DFT results

Calculations on intermetallic Sr2LaRh4Sn3 (P-4m2, #115) with r²SCAN yield a formation energy from the elements of -0.71 eV/atom.

With r²SCAN, we obtain for TiW (P21/m) an average net Bader charge per Ti atom of 0.94 e and an average net Bader charge per W atom of -0.94 e.

With r²SCAN, we obtain for Pd8Zn2Se (Immm) an average interband dielectric loss factor ε″ over the 800–2500 nm band of 39.

Calculations on Y2WCoSi2C (Cm) with r²SCAN yield a C11 of 243 GPa, a C12 of 81.7 GPa, a C13 of 76.5 GPa, a C22 of 184 GPa, a C23 of 116 GPa and a C33 of 203 GPa.

Calculations on barium europium plutonium oxide (Ba2EuPuO6) (P2_1/c, #14) with HSE06 yield a calculated energy gap of 3.12 eV.

Calculations on titanium telluride (Ti3Te5) (P-1, #2) with r²SCAN+rVV10 yield an intraband plasma frequency of 1.44 eV, a Fermi velocity vF (rms) of 2.09 ×10⁵ m/s, a bulk resistivity × electron mean free path of 54.5 ×10⁻¹⁶ Ω m², a smallest principal plasma frequency of 1.10 eV, a maximum plasma frequency of 1.76 eV and a figure of merit ρλ along the optimal transport axis of 36.6 ×10⁻¹⁶ Ω m².

Calculations on tritin tetroxide (P2_1/c, #14) with GW (G₀W₀@r²SCAN) yield a calculated smallest direct gap of 3.29 eV, a quasi-particle pole strength at the valence band top of 0.78, a quasiparticle renormalization factor Z at the CBM of 0.80, a calculated band gap in the presence of spin-orbit coupling of 3.05 eV and a calculated direct band gap with SOC of 3.29 eV. When Sn3O4 (P21/c) is measured, the band gap is 2.46 eV (powder, nanostructure, UV-vis diffuse reflectance).

With r²SCAN+U+rVV10, we obtain for cesium iron chromium chloride (CsFeCrCl6) (C2, #5) a valence-band separation Ev1 − Ev2 within the VBM spin channel of 0.66 eV.

With r²SCAN shifted to the HSE06 gap, we obtain for B2GeMgO6 (C2/c, #15) a refractive index n at 31° from [100] (λ = 589 nm) of 1.71, a n (E ∥ b, λ = 589 nm) of 1.74 and a RI at 589 nm (54° from the c axis) of 1.77.

With r²SCAN, we obtain for calcium rhodium platinum boride (Ca2Rh4PtB4) (Fmmm, #69) a C11 of 352 GPa, a C12 of 93.3 GPa, a C13 of 96.9 GPa, a C22 of 258 GPa, a C23 of 125 GPa and a C33 of 374 GPa.

With r²SCAN, we obtain for yttrium zirconium oxide (Y4Zr3O12) (P1, #1) a hole effective mass mh* at 31° from the (001) normal of 5.8 m0, an effective mass of holes at 40° to the b-axis of 8.6 m0 and a m* of holes at 42° from the normal to (100) of 9.3 m0.

With r²SCAN, we obtain for rubidium barium zinc fluoride (Rb3BaZn2F9) (P-3m1, #164) a DOS effective mass md* of the conduction band of 0.51 m0, a NC (300 K) of 9.1e+18 cm^-3, an energy separation to the next conduction band of 1.73 eV, a hole effective mass mp* of 1.9 m0, a density of states effective mass of holes of 3.2 m0 and a valence-band effective DOS at 300 K of 1.4e+20 cm^-3.

Calculations on Cl5FGeRb2 (I4mm, #107) with r²SCAN+rVV10 shifted to the HSE06 gap yield a static refractive index n(0) of 1.70, an optical permittivity ε_opt of 2.90, a refractive index at 589 nm of 1.73, a double refraction at long wavelengths of 0.031, a birefringence value (Δn) at λ = 589 nm of 0.033 and a νd of 38.

Calculations on europium gadolinium ruthenium hydride (EuGdRuH6) (F-43m, #216) with r²SCAN yield a net magnetization of 1.64 μB per atom.

With r²SCAN, we obtain for magnesium aluminum sulfide (MgAl4S7) (Pmn2_1, #31) a band gap pressure coefficient of -1.3 meV/GPa, a calculated volume deformation potential of the band gap aV of 0.03 eV, a calculated slope of the minimum direct gap vs. ln(V/V0) of 0.13 eV and a bulk modulus under hydrostatic loading of 26.8 GPa.

With r²SCAN+U, we obtain for Ba3CrHf2O9 (C2/m) a band gap pressure coefficient of 1.2 meV/GPa, a calculated volume deformation potential of the band gap aV of -0.20 eV, a calculated slope of the minimum direct gap vs. ln(V/V0) of -0.20 eV, a slope of ln(magnetic moment) vs. ln(volume) of 0.64 and a bulk modulus under hydrostatic loading of 170 GPa.

With r²SCAN+rVV10 shifted to the HSE06 gap, we obtain for magnesium zinc bromide (Mg3ZnBr8) (R-3m, #166) a photon energy at which the direct absorption coefficient reaches 1 μm⁻¹ of 4.67 eV, a calculated excess of the optical onset over the energy gap of 0.14 eV, a photon energy at which the direct absorption coefficient reaches 10 μm⁻¹ of 6.12 eV, an α_direct at λ = 589 nm of 0.00 per μm and a theoretical maximum power conversion efficiency of a 0.5 μm thick solar cell from direct absorption of 0.0 %.

Calculations on calcium osmium oxide (Ca2Os2O7) (C2, #5) with r²SCAN yield a formation energy from the elements of -2.02 eV/atom.

With r²SCAN, we obtain for intermetallic Hf3Zn11 (Immm, #71) a real part of the dielectric function at 633 nm of 0.36 and an ε″(633 nm) of 19.

With r²SCAN, we obtain for Ta5W4Cr (P4/mmm) a worst-axis ρ0λ of 11.2 ×10⁻¹⁶ Ω m² and a spin polarization of the current of 2 %.

With r²SCAN, we obtain for SrPdIn2Si (I4mm) an atomic volume of 23.0 A^3/atom.

Calculations on AsBaFrSe4 (P2_1/m, #11) with r²SCAN+rVV10 yield an average atomic basin volume of francium from Bader analysis of 43.7 Å^3, an average atomic basin volume of barium from Bader analysis of 27.5 Å^3, an average atomic basin volume of arsenic from Bader analysis of 17.1 Å^3 and an average atomic basin volume of selenium from Bader analysis of 37.8 Å^3.

With r²SCAN+U, we obtain for sodium cobalt gold oxide (Na4CoAuO5) (Cmcm, #63) a largest local spin moment inside an integration sphere of 2.75 μ_B.

With r²SCAN+rVV10, we obtain for Ho(OH)2Cl (P21/m) a density of states effective mass of holes of 2.1 m0, a valence-band effective DOS at 300 K of 7.4e+19 cm^-3 and an energy spacing of the two uppermost valence bands of 0.12 eV.